Calculated properties

With PBEsol+D3(BJ), we obtain for AgBiSCl₂ in Cmcm a calculated smallest valence-to-conduction band gap at the same k-point of 0.875 eV.
Calculations on SiH in P3̄m1 with HSE06@PBE yield a calculated smallest valence-to-conduction band gap at the same k-point of 2.870 eV.
With PBE, we obtain for C54 titanium disilicide (under uniaxial strain of -2.4% in the [100] direction) an average DOS within approximately ±0.2 eV of the Fermi level of 0.359 states/eV per atom.
With rev-vdW-DF2, we obtain for a 2D sheet of WMoS₂Te₂ (biaxially strained in plane by +1.2%) an electron effective mass of 0.44 mₑ.
Calculations on Sn₂GeSi in R3m (+3.6% biaxial (0001) strain at constant perpendicular cell length) with PET-OMat-S (machine-learned potential) yield an E(ε) − E(0) of 25.84 meV per atom and an average of the two in-plane principal stresses (tension taken as positive) of 3.651 GPa.
With HSE06, we obtain for a 2D sheet of GeSb₂STe₃ (uniaxially strained by -1.6% along a shortest lattice vector) a calculated VBM–CBM gap of 0.46 eV.
With PBE+U, we obtain for Ag₈Cu₃Co₂O₁₀ in Cm a unit-cell parameter a of 7.642 Å, a b-axis length of 14.06 Å, a unit cell dimension c of 6.564 Å and a conventional unit-cell parameter β of 105.6 degrees.
Calculations on a sheet of HfPtSe3Te (+0.8% biaxial strain in its plane) with LDA (remark: doubtful) yield an E_vac − E_VBM of 4.74 eV.
Calculations on Zr₂PtNi in Amm2 (+1.5% biaxial (001) strain at constant perpendicular cell length) with PBE yield an average DOS within approximately ±0.2 eV of the Fermi level of 0.647 states/eV per atom and a ⟨v_F⟩ of 3.345 10⁵ m/s.
Calculations on elpasolite Cs₂NaYBr₆ with PBEsol (remark: without LO-TO splitting) yield a maximum zone-center phonon frequency (no LO-TO splitting) of 201 cm^-1.
With PBE, we obtain for BaCaZr2O6 in P4/mmm a V/N of 14.8 Å3/atom.
With r2SCAN, we obtain for CsRbSnFI₅ in Imm2 a V/N of 43.6 Å3/atom.
When ScN (Fm-3m) is measured, the volume is 10.94 Å³/atom (diffraction). Calculations on rock salt scandium mononitride in Fm3̄m with LDA yield a V/N of 10.9 Å3/atom.
Calculations on NiV₂ in Fm3̄m with PET-OMat-S (machine-learned potential) yield an elastic stiffness c11 of 150.3 GPa, an elastic stiffness c12 of 135.6 GPa and an elastic stiffness c44 of -5.30 GPa.
With PET-OMat-S (machine-learned potential), we obtain for CdZn3S4 in P3m1 (+2.4% uniaxial strain along [1-100]) a V/N of 21.8 Å3/atom.
With r2SCAN, we obtain for zinc pyroarsenate in C2/m a reciprocal of the direction-averaged inverse hole effective mass of 1.811 mₑ.
With PW91, we obtain for Co₂MoAl in Fm3̄m an average DOS within approximately ±0.2 eV of the Fermi level of 0.841 states/eV per atom, a ⟨v_F⟩ of 2.438 10⁵ m/s, a spin polarization near E_F of 42.02 % and a largest atomic spin magnetic moment of 1.173 μ_B.
With PBEsol, we obtain for MoVC₂ in R3̄m a basal-plane resistivity scaling figure of merit (ρ_0λ) of 5.998 10⁻¹⁶ Ω m² and a c-axis resistivity scaling figure of merit (ρ_0λ) of 6.017 10⁻¹⁶ Ω m².
Calculations on Ti₄S₅Se₃ in P3m1 (ordering with P3m1 symmetry, 10% of pairs unlike) with LDA yield a calculated VBM–CBM gap of 0.00 eV.
Calculations on FePtGe₂ in P2₁ with r2SCAN (remark: doubtful: it includes the strain energy of another functional's geometry) yield a formation energy of -0.07 eV/atom.
With HSE06, we obtain for a 2D sheet of ZrSSe an electron affinity of 5.47 eV.
Experimentally, K (Im-3m) at ambient pressure has a volume of 75.62 Å³/atom (diffraction). Calculations on body-centered cubic potassium metal (P = 1 GPa) with PET-MAD-S 1.6 (machine-learned potential) yield a V/N of 60.8 Å3/atom.
Calculations on LaNbS₄ in Cm (P = 1 GPa) with PBE+D3(BJ) yield a unit-cell parameter a of 11.30 Å, a b-axis length of 3.582 Å, a unit cell dimension c of 6.701 Å, a ρ of 4.553 g/cc, an average nearest-neighbor distance ⟨d_NN⟩ of 2.493 Å and a minimum distance from Nb to its nearest neighbors of 2.382 Å.
With PET-OMAD-S (machine-learned potential), we obtain for tantalum(V) oxide in Pmmn (under uniaxial strain of +0.75% in the [010] direction) (remark: doubtful) an E(ε) − E(0) of 0.575 meV per atom and a uniaxial stress (+ tensile, − compressive) of 1.824 GPa.